DFT results

Crystal; Space group; Theory; Volume [Å³ per atom]; experiment
cubic AgInS2 (AIS); F-43m; PBE; 64.4; AgInS2 (R-3m): volume 19.76 Å³/atom (diffraction)
tetragonal CeSr2F8; I-42m; r2SCAN; 16.9; -
hexagonal SrLiP; P6_3/mmc; PBE; 22.3; -
hexagonal WAcLuO6; P-6c2; r2SCAN; 15.2; -